Computed values

compound	symmetry	system	functional	volume per atom [Å^3/atom]	measured
YSc2P3 (yttrium scandium phosphide)	No. 123	-	BLYP	21.2	-
Mo2N (molybdenum nitride)	No. 166	(0001) plane strained biaxially by -2.25%	PET-OMat-S (machine-learned potential)	11.8	unstrained Mo2N (I41/amd): volume 11.76 Å³/atom (diffraction)
Ge1 Si1	No. 8	-	SevenNet-0 (machine-learned potential)	21.9	-
L12 Pd3Sn	Pm-3m	-	r2SCAN	16.1	volume 15.71 Å³/atom (diffraction)
VN (vanadium nitride)	No. 129	pressure: 2 GPa	vdW-DF-cx	8.6	VN (Fm-3m) at ambient pressure: volume 8.82 Å³/atom (293 K, diffraction)
greenockite (CdS)	-	(10-10) plane strained biaxially by -1%	SevenNet-l3i5+D3(BJ) (machine-learned potential)	25.1	unstrained CdS (P63mc): volume 25.12 Å³/atom (diffraction)
YCd4SbO4	P4/mmm	at 2.5 GPa	PET-OMAD-S (machine-learned potential)	17.1	-
Hf5GaSn3	P63/mcm	-	PBEsol	20.2	-
SnWS4	P-6m2	-	r2SCAN+rVV10	20.1	-
As1 Bi1 In3 P1	No. 6	(001) plane strained biaxially by -0.8%	SevenNet-0 (machine-learned potential)	31.5	-
W2MoO9 (tungsten molybdenum oxide)	No. 164	-	PBEsol	13.7	-
simple cubic Sb	-	-	WC	28.8	volume 31.55 Å³/atom (diffraction)